DFT results

Formula, Space group, System, Method, Volume [Å³/atom], measured
B2Mn2Na2O7, No. 9, -, PBE+U, 12.5, -
S2Ti, No. 186, -, r2SCAN+D3(BJ), 19.4, S2Ti (C2/m): volume = 39.12 Å³/atom (diffraction)
ordered Sn0.5Ge0.5O2, No. 65, ε_biax = -2% in the (001) plane, PBE, 10.9, -
ordered PbS0.5Se0.5, No. 166, uniaxial strain ∥ [1-100]: -1.5%, LDA, 26.0, -
ClNa, -, -, PBE, 23.1, "volume = 22.42 Å³/atom (295 K, diffraction)"
As2MgNa2Zn, No. 115, ε_biax = +1% in the (001) plane, PET-MAD-S 1.6 (machine-learned potential), 21.5, -
BaSrTi2O6, Fm-3m, -, PBEsol, 12.2, -
Li16N8OTa2, No. 148, -, PBEsol, 9.5, -
CTi, No. 186, -, PET-OMat-S (machine-learned potential), 11.2, CTi (Fm-3m): volume = 10.13 Å³/atom (diffraction)
ordered Sn0.5Ge0.5S, No. 8, ε_biax = -1.5% in the (001) plane, LDA, 20.6, -
ordered In0.5Ga0.5Te, No. 186, -, SevenNet-l3i5+D3(BJ) (machine-learned potential), 32.5, -
NdSb, I4/mmm, -, r2SCAN, 33.1, NdSb (Fm-3m): volume = 31.82 Å³/atom (diffraction)
ordered Ga0.5Al0.5P, No. 160, ε_biax = -3% in the (0001) plane, LDA, 19.4, -
rock-salt RbH, Fm-3m, -, PBE, 27.7, "volume = 27.35 Å³/atom (298 K, diffraction)"
NiPS3, No. 12, -, rev-vdW-DF2, 18.1, -
HfO9Pb3Ti2, No. 65, P = 8 GPa, PBEsol, 12.2, -
Be4SSe4Sn, No. 44, -, PBEsol, 19.1, -
Ga4AlP2As3, R3m, -0.75% biaxial strain in the (0001) plane, PBEsol, 21.4, -
N6Nb3Ti2V, No. 8, -, PET-OMat-S (machine-learned potential), 10.3, -
CoNi2Si6, No. 71, ε_biax = +0.75% in the (001) plane, PBEsol, 12.8, -
BaO6PbSrZr, No. 47, -, MACE-MPA-0 (machine-learned potential), 15.6, -
Co3NiSi4, R3, -, GFN1-xTB (tight binding), 11.7, -
rock-salt HgS, No. 225, P = 8 GPa, PBE, 19.7, HgS (F-43m) at ambient pressure: volume = 25.05 Å³/atom (diffraction)
sinoite (N2OSi2), -, -, revPBE+D3(BJ), 11.6, volume = 11.81 Å³/atom (diffraction)